Formula, Space group, Method, Result, lab value
Li2LaAs2, No. 139, GGA-PBE, ΔE_f -0.95 eV per atom, -
EuGd2O4, No. 63, GGA-PBE, net spin moment 1.01 μB per atom, "EuGd2O4 (Pnma): saturation moment per atom 3 μB (powder, in a saturating field, DC magnetization down to 2 K)"
CsMg4P3, No. 123, HSEsol, theoretical min. direct gap 2.02 eV; mass per unit volume 2.73 g/cc; formation energy with respect to competing phases 1 meV/atom, -
Ni2BO4, No. 227, r²SCAN, mass per unit volume 5.72 g/cc; formation energy with respect to competing phases 183 meV/atom; cohesive energy of the solid 5.32 eV per atom; total DOS at the Fermi energy 0.49 per eV per atom, -
Cs2KScF6, No. 225, HSE, theoretical min. direct gap 8.98 eV; mass per unit volume 3.88 g/cc; formation energy with respect to competing phases -29 meV/atom, -
Fe3Ga3O6(BO3)2, No. 11, r²SCAN, ΔE_f -2.03 eV per atom, -
LaEuSi4, No. 119, r²SCAN, net spin moment 1.15 μB per atom, -
CeIrBe, P4/nmm, r²SCAN, volume 18.1 Å^3/atom, -
V5ZnB4, No. 83, GGA-PBE, volume 9.9 Å^3/atom, -
CsRbPoF6, No. 216, r²SCAN, net spin moment 0.00 μB per atom, -
Hf2Pt2In, No. 136, r²SCAN, mass per unit volume 15.02 g/cc; formation energy with respect to competing phases -26 meV/atom; cohesive energy of the solid 6.33 eV per atom; total DOS at the Fermi energy 0.46 per eV per atom, -
Sr2MnInO5, No. 46, r²SCAN, maximum altermagnetic splitting ΔE_max 0.12 eV; average altermagnetic spin splitting 0.009 eV; energy of the lowest non-altermagnetic order relative to the lowest altermagnetic order 5.5 meV per magnetic atom, -